PET-OMat-S (machine-learned potential) gives intermetallic Ag<sub>3</sub>Sn (space group Cmcm) a formation energy of 0.02 eV per atom. When Ag3Sn (Pmmn) is measured, the formation enthalpy is -18.8 kJ/mol (extrapolated from measurements at 327 to 427 K, at 298 K, by electromotive force measurements).
rVV10 gives a nanosheet of C1 Nb2 Se2 (space group R-3m) (N = 2 layers) a density of states within about 0.2 eV of the Fermi level of 0.243 states/eV per atom.